Simulation summary

crystal; symmetry; system; theory; remark; calculated bandgap [eV]; expt.
TiGa3; P4/mmm; in the unit cell of TiAl3; DFT-LDA; -; 0.00; unstrained TiGa3 (tetragonal, I4/mmm): band gap = 0 eV (a metal, no gap)
rock-salt ZrN; Fm-3m; shear strain of +2.25% between the [110] and [001] directions; DFT (PBE); -; 0.00; unstrained ZrN (Fm-3m): band gap = 0 eV (a metal, no gap)
Zr2CN; P4/mmm; -; DFT-LDA; -; 0.00; -
SrLi; Pm-3m; -; DFT (PBEsol); -; 0.00; -
c-BN; -; (001) biaxial strain, ε = +1.5%; GW (G0W0 from PBE); -; 5.63; unstrained BN (cubic, F-43m): band gap = 6.2 eV (indirect)
SrCaS2; P4/mmm; -; HSE06@PBE; -; 3.49; -
frankdicksonite (BaF2); -; -; HSE06@PBE; -; 8.95; band gap = 11.0 eV (cubic fluorite)
GeSiC2; R3m; +2.4% biaxial strain in the (0001) plane, other dimensions held; SCAN; -; 0.84; -
TiNiGe; F-43m; in the unit cell of TiNiSb; MS2; -; 0.53; -
cubic perovskite KTaO3; -; (001) in-plane biaxial strain of +1.5%, no out-of-plane cell relaxation; WC; -; 2.05; KTaO3 (Pm-3m): band gap = 3.5 eV (n-type)
LuRu2Si2; I4/mmm; -; LAK; -; 0.00; -
CuAu-ordered In0.5Ga0.5Sb; -; -; r²SCANh; -; 0.58; In0.5Ga0.5Sb (alloy, F-43m): band gap = 0.34 eV
Mg2Si; Fm-3m; +0.5% biaxial strain in the (110) plane; DFT (PBE); doubtful: the gap is so narrow that the bands may be crossed or inverted; 0.14; unstrained Mg2Si (antifluorite, Fm-3m): band gap = 0.77 eV (0 K)
cubic BaCl2; Fm-3m; -; GW (G0W0 from PBE); -; 7.88; -
VWCO; R3m; -; RPBE; -; 0.00; -
Ge2SiC; P-4m2; +3% biaxial strain in the (001) plane, other dimensions held; DFT (PBEsol); -; 0.00; -